Calculated properties

With HSE06, we obtain for Cd5Se4S in P3m1 a calculated band gap Eg of 1.6 eV. With linear response in r2SCAN, we obtain for the Na-Ba-Pd compound Na2Ba3Pd in Cmmm an electron-phonon coupling strength of 0.28. Calculations on Ca2CdN2 in I4/mmm with r2SCAN yield a K0 of 83 GPa. Calculations on the sodium lutetium telluride NaLuTe2 in R-3m with r2SCAN's bands fitted to HSE06's (with spin-orbit coupling) yield an E_CBM − E_VBM of the bands used (HSE06+SOC) of 1.53 eV. Calculations on ordered AcTe0.5Se0.5 in R-3m with r2SCAN+rVV10, with independent particles yield a 193 nm k value of the film of 2.07 and a n_film(193 nm) of 2.21. With r2SCAN+rVV10, we obtain for the sodium strontium niobium oxide NaSr3NbO6 in R-3c a volume per atom of 14 Å3/atom. With r2SCAN, we obtain for Cd2SSe2Zn in Cm a mass per unit volume of 5.22 g/cm^3, an energy relative to the most stable decomposition products of 30 meV per atom and a cohesive energy of the solid of 2.74 eV atom⁻¹. Calculations on lapieite (CuNiS3Sb) with r2SCAN+rVV10 yield a volume per atom of 18 Å3/atom. With r2SCAN, we obtain for the magnesium mercury selenide Mg2HgSe3 in Cc a K0 of 49 GPa. With r2SCAN, we obtain for the Ca-Pt-Zn compound Ca2PtZn in Amm2 a magnetic moment per atom of 0.0 μB/atom. Calculations on TiCu5 in F-43m with r2SCAN with the coupling to phonons yield a Sommerfeld constant from r2SCAN with any spin-orbit coupling correction included of 23.35 mJ/(mol K²). Calculations on wolframite-type gallium orthotantalate in P2/c (temperature: 300, mass of: Ga, mass: 54.9) with Boltzmann equation in r2SCAN, with Ga's mass set to 54.9 yield an average lattice thermal conductivity at 300 K (BTE, r2SCAN) with the atomic mass of one element changed of 9.48 W/m·K, a largest principal value of the r2SCAN BTE lattice thermal conductivity tensor at 300 K with the mass of one element artificially altered of 11.62 W/m·K, a smallest principal component of the lattice thermal conductivity tensor at 300 K from the Boltzmann transport equation with r²SCAN and a modified mass for one element of 6.83 W/m·K, a lattice thermal conductivity anisotropy κ_max/κ_min at 300 K with one element's mass changed (BTE, r2SCAN) of 1.70, a mean phonon thermal conductivity of the isotopically pure crystal at 300 K from the Boltzmann transport equation in r2SCAN, with the mass of one element altered of 9.50 W/m·K and a mean fractional linewidth ⟨Γ/ω⟩ at T = 300 K from the phonon BTE (r2SCAN, one element assigned a different mass) of 1.76 %. With r2SCAN, we obtain for the (103) surface of MgAl2SiN4 in I-42m a surface formation energy of 2.9 J/m2. With Slack's formula on r2SCAN's elastic constants, we obtain for B3 beryllium selenide a lattice thermal conductivity at 300 K from the Slack model of 43.9 W/m·K. Calculations on ILa5Se4 in R-3m with r2SCAN yield a shear modulus of 26 GPa and a modulus of elasticity in tension of 69 GPa. With Boltzmann equation in the hybrid HSE06, we obtain for CuMn2(PO4)2 in P-1 (remark: without scattering by spins) a κL,max/κL,min at 300 K (HSE06, BTE) of 1.63, a lattice contribution to the thermal conductivity at 300 K, minimized over direction (Boltzmann equation, HSE06 hybrid functional) of 5.09 W/m·K and an orientationally averaged κph at T = 300 K from the BTE with HSE06 force constants of 6.77 W/m·K. Calculations on the titanium aluminum carbide Ti5Al3C in P6_3/mcm with PBEsol yield a magnetic moment per atom of 0.0 μB/atom. Calculations on the strontium aluminum hydride Sr2AlH7 in C2/c with HSE06 yield a magnetic moment per atom of 0.0 μB/atom. Calculations on the (211) facet of Pu-Pd compound PuPd8 in I4/mmm with r2SCAN yield a workfunction of 4.3 eV. With r2SCAN, we obtain for the Th-Co-Sn compound ThCoSn in P-62m a width of the hyperbolic energy window of 0.00 eV, a CIELAB chroma of 2, a CIE 1976 lightness (L*) of 78.4, an a* (+ red, − green) of 1, a b* value of -2 and a minimum principal-axis plasma energy ħω_p,min of 1.58 eV. Calculations on Ge3Ni2O8 in R-3m (temperature: 300) with r2SCAN+U yield a relative weight of four-phonon processes in the scattering of heat-conducting phonons at 300 K (r2SCAN+U Boltzmann transport) of 2.6 % and a MFP above which phonons contribute half of κL at 300 K from the Boltzmann transport equation with r²SCAN+U of 65.0 nm. With Boltzmann equation in r2SCAN, we obtain for CdZn4Se4S in Imm2 a coherence fraction κC/(κP + κC) at 300 K from r2SCAN BTE calculations of 1.92 %, a max/min LTC anisotropy at 300 K (DFT-r2SCAN + BTE) of 1.34, a minimum over directions of the lattice thermal conductivity κl at 300 K from r2SCAN Boltzmann transport of 8.23 W/m·K, an average phonon linewidth-to-frequency ratio at 300 K from the Boltzmann transport equation with r2SCAN of 1.17 % and a Tr(κL)/3 (r2SCAN, T = 300 K) of 9.5 W/m·K. Experiment gives Be2SiO4 (R-3) a volume of 8.82 Å³/atom (diffraction). With r2SCAN, we obtain for Be2SiO4 (beryllium orthosilicate) in R-3 a volume per atom of 9 Å3/atom. Calculations on the bismuth copper telluride BiCuTe2 in Pnma with HSE06 yield a calculated band gap Eg of 0.7 eV. With r2SCAN+rVV10, we obtain for RbNaTa2O6 in Fm-3m a mass per unit volume of 7.44 g/cm^3, an energy relative to the most stable decomposition products of 26 meV per atom and a cohesive energy of the solid of 6.44 eV atom⁻¹. With r2SCAN, we obtain for normal spinel cobalt gallate a mass per unit volume of 6.01 g/cm^3, an energy relative to the most stable decomposition products of -9 meV per atom and a cohesive energy of the solid of 4.95 eV atom⁻¹. With Meep, on r2SCAN, we obtain for Tb2Mg3Co2 in Cmmm an ER of the wire-grid polarizer (WGP) at 193 nm of 4.4 dB and a wire-grid transmittance T at λ = 193 nm of 20 %. Calculations on the Ti-Tl compound Ti3Tl in I4/mmm with r2SCAN yield a shear modulus of 60 GPa and a modulus of elasticity in tension of 151 GPa. With Boltzmann equation in r2SCAN, we obtain for double perovskite Ca2O6SbSc a coherence fraction κC/(κP + κC) at 300 K from r2SCAN BTE calculations of 7.75 %, a max/min LTC anisotropy at 300 K (DFT-r2SCAN + BTE) of 1.11, a κ_lat along the lowest-conductivity axis (T = 300 K, r²SCAN) of 6.68 W/m·K, an average phonon linewidth-to-frequency ratio at 300 K from the Boltzmann transport equation with r2SCAN of 1.80 % and a lattice thermal conductivity (κxx + κyy + κzz)/3 at 300 K (r2SCAN, BTE) of 6.93 W/m·K. With r2SCAN, with independent particles, we obtain for ordered MgSe0.2S0.8 in I4/mmm (gap: own, wavelength: 2000, height: 400) a max. principal RI (λ = 2000 nm) of 2.31. With HSE06, we obtain for BaSrNBr in R3m a calculated band gap Eg of 2.5 eV. Calculations on the Zr-Rh-Al compound Zr3Rh3Al in Cmcm with r2SCAN with the coupling to phonons yield a linear specific heat coefficient at the r2SCAN level of 18.04 mJ/(mol K²).